{"formula": "tetragonal CSi7", "sg": "I-42m", "xc": "r2SCAN", "remark": "without LO-TO splitting", "maximum zone-center phonon frequency (no LO-TO splitting) [cm⁻¹]": 692}
{"formula": "cubic Cu4ZrLi", "sg": "F-43m", "xc": "PET-OMAD-S (machine-learned potential)", "remark": "without LO-TO splitting", "maximum zone-center phonon frequency (no LO-TO splitting) [cm⁻¹]": 357}
{"formula": "tetragonal strontium thioaluminate (SrAl2S4)", "sg": "I422", "xc": "vdW-DF2", "remark": "without LO-TO splitting", "maximum zone-center phonon frequency (no LO-TO splitting) [cm⁻¹]": 484}
{"formula": "In6Ga2N", "sg": "Fm-3m", "xc": "MACE-MPA-0 (machine-learned potential)", "remark": "without LO-TO splitting", "maximum zone-center phonon frequency (no LO-TO splitting) [cm⁻¹]": 161}
{"formula": "orthorhombic V3WO8", "sg": "Cmmm", "xc": "PET-OMat-S (machine-learned potential)", "remark": "without LO-TO splitting", "maximum zone-center phonon frequency (no LO-TO splitting) [cm⁻¹]": 745}
{"formula": "monoclinic Y5LaAs6", "sg": "C2/m", "xc": "PET-MAD-S 1.6 (machine-learned potential)", "remark": "without LO-TO splitting", "maximum zone-center phonon frequency (no LO-TO splitting) [cm⁻¹]": 204}
{"formula": "chloranil (C6Cl4O2)", "case": "external pressure of 3 GPa", "measured": "C6Cl4O2 (P21/c) at ambient pressure: highest zone-centre phonon = 1690 cm⁻¹ (powder, FTIR absorption)", "xc": "SevenNet-l3i5+D3(BJ) (machine-learned potential)", "remark": "without LO-TO splitting", "maximum zone-center phonon frequency (no LO-TO splitting) [cm⁻¹]": 1714}
{"formula": "Li3AsS3Te", "sg": "R3m", "xc": "PBEsol", "remark": "without LO-TO splitting", "maximum zone-center phonon frequency (no LO-TO splitting) [cm⁻¹]": 440}